Computed values

Measurements on InMg3 (AuCu3 type, Pm-3m) find a band gap of 0 eV (a metal, no gap). When hexagonal InMg3 [P63/mmc, hexagonal] is calculated with DFT-r2SCAN, the calculated band gap is 0.00 eV. When orthorhombic Al2BiO8Sb [Cmmm, orthorhombic] is calculated with DFT-r2SCAN, the mean Bi Bader volume is 12.0 Å^3, the mean Al Bader volume is 3.4 Å^3, the mean Sb Bader volume is 8.7 Å^3 and the mean O Bader volume is 12.6 Å^3. When monoclinic Pu2Se6Tl3V [C2/m, monoclinic] is calculated with r2SCAN+rVV10, the V 3d orbital occupancy per atom is 3.7, the V 3d-band center vs. E_F (occupied states) is -1.30 eV, the Se 4p orbital occupancy per atom is 4.5 and the Se 4p-band center vs. E_F (occupied states) is -2.81 eV. We ran r2SCAN + spin-orbit coupling on rhombohedral AtPSr2 [R-3m, rhombohedral] and found that its SOC-induced valence-band spin splitting is 0.00 meV, its valence-band spin-splitting strength α_v is 0.00 eV Å, its spin splitting of the conduction band is 0.00 meV and its spin-splitting coefficient α_CB is 0.00 eV Å. When tetragonal BaF8Re [P4/nmm, tetragonal] is calculated with DFT-HSE06, the calculated band gap is 3.31 eV. We ran DFT-r2SCAN on Hf2GaSi [P21/m] and found that its mean Hf Bader volume is 15.3 Å^3, its mean Ga Bader volume is 19.4 Å^3 and its mean Si Bader volume is 20.8 Å^3. When Ti2Rh3Zn [P-3m1] is calculated with DFT-r2SCAN, the worst-axis resistivity scaling figure of merit ρ_0 × λ is 16.9 ×10⁻¹⁶ Ω m². When Ca3Mg2Zn9 [Immm] is calculated with DFT-r2SCAN, the density of electronic states at ε_F is 0.35 per eV per atom. We ran DFT-r2SCAN on rhombohedral Mg2S8Sc3Ti [R-3m, rhombohedral] and found that its saturation magnetization is 0.039 T. We ran r2SCAN+rVV10 on monoclinic C20H30F6FeP [C2/m, monoclinic] and found that its cell volume per atom is 8.6 Å³/atom. When Mg2Cr2O7 [P-1] is calculated with r2SCAN+U, the ratio of bulk to shear moduli (K/G) is 1.82, the longitudinal elastic wave velocity (v_l) is 6.87 km/s, the S-wave velocity V_S is 3.86 km/s, the mean acoustic wave velocity is 4.30 km/s, the θ_D is 561 K and the amorphous limit of the lattice thermal conductivity is 1.6 W/(m·K). We ran r2SCAN+U on tetragonal Mo4Na4O16Pu [I41/a, tetragonal] and found that its EFG tensor eigenvalue V_zz for Na is 1.05 ×10²¹ V/m², its EFG asymmetry (Na) is 0.46, its Na NQCC (absolute value) is 2.64 MHz, its highest zero-field quadrupole resonance frequency of the Na nuclei is 1.37 MHz, its EFG tensor eigenvalue V_zz for Mo is 3.98 ×10²¹ V/m² and its EFG asymmetry (Mo) is 0.98. In the lab, IrLu (Pm-3m) shows a Debye temperature of 254.7 K (cubic, CsCl type, calorimetric, relaxation calorimetry). When CsCl-type IrLu is calculated with DFT-r2SCAN (remark: metallic, and in good metals electrons carry most of the heat), the ratio of bulk to shear moduli (K/G) is 3.11, the longitudinal elastic wave velocity (v_l) is 3.73 km/s, the S-wave velocity V_S is 1.77 km/s, the mean acoustic wave velocity is 1.99 km/s, the θ_D is 224 K and the amorphous limit of the lattice thermal conductivity is 0.58 W/(m·K). In experiments on C5H6NO7V3 (P21), the volume is 11.53 Å³/atom (296 K, diffraction). When monoclinic C5H6NO7V3 [P21, monoclinic] is calculated with r2SCAN+rVV10, the cell volume per atom is 11.0 Å³/atom. When orthorhombic In4NdNi [Cmcm, orthorhombic] is calculated with DFT-r2SCAN, the Nd 5d orbital occupancy per atom is 2.3, the Nd 5d-band center vs. E_F (occupied states) is -2.28 eV, the Ni 3d orbital occupancy per atom is 8.9, the Ni 3d-band center vs. E_F (occupied states) is -1.89 eV, the In 5s orbital occupancy per atom is 1.1 and the In 5s-band center vs. E_F (occupied states) is -5.79 eV. We ran r2SCAN+rVV10 on rhombohedral KPmSe2 [R-3m, rhombohedral] and found that its electron band mass is 0.52 m₀.